Computed values

Task: estimate the RPBE harmonic vibrations result for Pt3Ge/Ru(0001) at −1.5% strain, 250 °C.
Answer: M-CO stretch of top-site CO 438 1/cm and C-O bond stretching frequency of CO in the on-top position 2063 1/cm

Task: estimate the DFT-r2SCAN result for the (10-10) facet of praseodymium rhodium boride PrRh3B2 in P6/mmm, #191.
Answer: surface energy γ 2.05 J/m2

Task: estimate the DFT-r2SCAN result for CuMg2O2F in R-3m.
Answer: r2SCAN electronic dielectric constant 3.70

Q: What does DFT-r2SCAN give for KPbF3 in R3c?
A: The density is 5.24 g/cc, the ΔE vs. competing phases is 9 meV per atom and the cohesive energy E_c is 3.94 eV per atom.

Task: estimate the r2SCAN+rVV10 result for the (201) facet of La2Pd2Cd intermetallic in P4/mbm, #127.
Answer: surface energy γ 1.10 J/m2

Task: estimate the r2SCAN+rVV10 result for the (10-11) surface of PbSnTe2 in R-3m.
Answer: surface energy γ 0.40 J/m2

Q: What does DFT-PBE give for Th5Sn4 in P63/mcm?
A: The net spin moment is 0.00 μB/atom.

Q: What does r2SCAN+rVV10 give for CsCu4As2 in P63/mmc?
A: The E_form is -0.22 eV per atom.

Q: What does DFT-r2SCAN give for Ho2CuAuPb2 intermetallic in P3m1, #156?
A: The atomic volume is 23.2 A^3/atom.

Task: estimate the r2SCAN+D4 result for RhSiTe in P-3m1, #164.
Answer: density 6.97 g/cc and electronic DOS g(E_F) 0.546 per eV per atom

Task: estimate the DFT-r2SCAN result for CsBa2PtAg5 intermetallic in P-6m2, #187.
Answer: E_form -0.24 eV per atom

Q: What does DFT-r2SCAN give for the (112) facet of platinum indium phosphide Pt5InP in P4/mmm, #123?
A: The E_vac − E_F is 5.16 eV.

Q: What does PBEsol give for ZrO2: monoclinic ZrO2 with 1 N and 3 H added, and 2 O removed, in charge state +2, structure adc0dd?
A: The energy relative to the starting structure is -3.96 eV.

Task: estimate the DFT-HSE06 result for wurtzite gallium phosphide in P63mc, #186.
Answer: theoretical lowest direct bandgap 2.20 eV
Experimentally, GaP (P63mc) has a band gap of 2.19 eV (nanostructure, film, 10 K, photoluminescence excitation).

Q: What does DFT-r2SCAN give for InP: InP with 2 C and 2 O added, and 1 In and 1 P removed, in charge state −2, structure ef2d87?
A: The energy relative to the starting structure is -3.77 eV.

Q: What does DFT-HSE06 give for niobium oxide diiodide in C2, #5?
A: The theoretical E_gap is 1.69 eV.
When NbOI2 (C2) is measured, the optical gap is 1.74 eV (nanostructure, 100 nm, optical absorption).